PW91 gives orthorhombic V2W2CN3 (Pmm2, no. 25) ((001) biaxial strain, ε = +1%) a volume of 9.9 Å³ per atom.
MEAM (force field) predicts that orthorhombic Fe2CoNi5 (Pmmm, no. 47) ((100) biaxial strain, ε = -0.8%) has a volume of 11.2 Å³ per atom.
Experiment gives Ta2O5 (Pmmm) at ambient pressure a volume of 12.73 Å³/atom (diffraction). PET-OMat-S (machine-learned potential) gives orthorhombic tantalum pentoxide (Ta2O5) (Pmm2, no. 25) (P = 10 GPa) a volume of 12.2 Å³ per atom.
PET-OMat-S (machine-learned potential) gives Ti2Ni2GeSi (P21/m) a volume of 13.6 Å³ per atom.
GGA-PBEsol gives monoclinic ordered Sn0.5Ge0.5Te (Cm, no. 8) a volume of 28.5 Å³ per atom.
optB86b-vdW gives orthorhombic ordered Hf0.5Ti0.5Ge (Cmmm, no. 65) a volume of 17.4 Å³ per atom.
Stillinger-Weber (force field) predicts that cubic ordered HgSe0.75S0.25 (P-43m, no. 215) ((001) biaxial strain, ε = +2.4%) has a volume of 27.9 Å³ per atom.
PET-OMat-S (machine-learned potential) gives tetragonal Au8O3S (P-42m, no. 111) ((001) biaxial strain, ε = -1.6%) a volume of 19.5 Å³ per atom.
GGA-PBEsol predicts that monoclinic ordered Co2Si0.75Ge0.25 (Pm, no. 6) (ferromagnetic) has a volume of 10.5 Å³ per atom.
Experimentally, SiC (R3m) has a volume of 10.33 Å³/atom (diffraction). SevenNet-0 (machine-learned potential) gives hexagonal silicon carbide (SiC) (P-6m2, no. 187) a volume of 8.0 Å³ per atom.
GGA-PBEsol gives hexagonal Ti6SeS5 (P-6m2, no. 187) a volume of 14.6 Å³ per atom.
GGA-PBE predicts that MnNiZn2Te4 (Pmm2) (+2% biaxial strain in the (001) plane) (remark: doubtful) has a volume of 28.7 Å³ per atom.
Experimentally, LiPd (Pm-3m) has a volume of 13.19 Å³/atom (diffraction). SevenNet-l3i5 (machine-learned potential) predicts that CsCl-type LiPd has a volume of 13.5 Å³ per atom.
PET-OMAD-S (machine-learned potential) gives tetragonal ordered InP0.5As0.5 (P-4m2, no. 115) a volume of 26.8 Å³ per atom.
GGA-PBE predicts that V4Ni2C (Fd-3m) has a volume of 11.6 Å³ per atom.
When Ag3In (Pm-3m) is measured, the volume is 17.79 Å³/atom (diffraction). GGA-PBEsol predicts that monoclinic Ag3In (Cm, no. 8) has a volume of 18.1 Å³ per atom.
GGA-PBE predicts that LuCo4B4 (P42/nmc) has a volume of 9.5 Å³ per atom.
In the lab, LuGa3 (Pm-3m) shows a volume of 18.11 Å³/atom (diffraction). r²SCAN gives cubic LuGa3 (Pm-3m, no. 221) a volume of 18.0 Å³ per atom.
EAM (force field) gives monoclinic Co5PdNi (Cm, no. 8) ((001) biaxial strain, ε = +2%) a volume of 11.9 Å³ per atom.
PET-OMat-S (machine-learned potential) predicts that monoclinic HfNiGeSi (Pm, no. 6) ((001) biaxial strain, ε = +1.2%) has a volume of 15.9 Å³ per atom.
Experimentally, unstrained NiGe (Pnma) has a volume of 13.40 Å³/atom (diffraction). DFT-LDA predicts that orthorhombic NiGe (Pnma) (-0.5% uniaxial strain along [001]) has a volume of 12.7 Å³ per atom.
When unstrained NiSi (Pnma) is measured, the volume is 12.10 Å³/atom (diffraction). PET-OMat-S (machine-learned potential) predicts that B20 nickel monosilicide (P2_13, no. 198) ((001) biaxial strain, ε = +1%) has a volume of 11.5 Å³ per atom.
In the lab, TaN (P-6m2) at ambient pressure shows a volume of 10.78 Å³/atom (diffraction). GGA-PBEsol predicts that θ-tantalum nitride (P = 9 GPa) has a volume of 10.4 Å³ per atom.
Measurements on unstrained BaMoP2O8 (C2/m) find a volume of 14.06 Å³/atom (diffraction). PET-OMat-S (machine-learned potential) predicts that BaMoP2O8 (C2/m) (-0.8% biaxial strain in the (001) plane) has a volume of 14.8 Å³ per atom.